Experiment gives V2O5 (Pmmn) a volume of 12.65 Å³/atom (diffraction). We ran DFT (PBE) on V2O5 (I4/mmm) and found that its cell volume per atom is 15.6 A^3/atom.
We ran r2SCAN meta-GGA on rhombohedral Ta<sub>5</sub>Al<sub>2</sub>C<sub>3</sub> (R-3m, No. 166) ((0001) biaxial strain, ε = -1%) and found that its cell volume per atom is 13.5 A^3/atom.
When orthorhombic ordered TiSe<sub>0.5</sub>S<sub>0.5</sub> (Pmm2, No. 25) ((010) biaxial strain, ε = +2.4%) is calculated with DFT-LDA, the cell volume per atom is 15.6 A^3/atom.
When orthorhombic NbW<sub>2</sub>Mo<sub>2</sub> (Fmmm, No. 69) is calculated with PET-MAD-S 1.6 (machine-learned potential), the cell volume per atom is 16.3 A^3/atom.
When rhombohedral MgCd<sub>2</sub>HgO<sub>4</sub> (R3m, No. 160) is calculated with DFT (PBEsol), the cell volume per atom is 15.4 A^3/atom.
When AgY2Ge2 (P4/mbm) is calculated with DFT (PBE), the cell volume per atom is 21.9 A^3/atom.
We ran MS2 on monoclinic In<sub>3</sub>N<sub>2</sub>P (Cm, No. 8) and found that its cell volume per atom is 18.6 A^3/atom.
We ran DFT (PBEsol) on La2ScAlO6 (I4/m) and found that its cell volume per atom is 11.9 A^3/atom.
When orthorhombic K<sub>2</sub>PtF<sub>4</sub> (Fmmm, No. 69) is calculated with DFT-LDA (remark: doubtful: it relaxed to a cell whose proportions differ from the given one's by over 8%), the cell volume per atom is 16.7 A^3/atom.
When monoclinic ordered WS<sub>1.25</sub>Te<sub>0.75</sub> (Cm, No. 8) is calculated with PBE+D3(BJ), the cell volume per atom is 20.1 A^3/atom.
We ran DFT (PBEsol) on Pd2TeSe (P-6m2) (at 3 GPa) and found that its cell volume per atom is 22.5 A^3/atom.
We ran DFT (PBE) on NbCrCN (P3m1) (+3% biaxial strain in the (11-20) plane) and found that its cell volume per atom is 10.2 A^3/atom.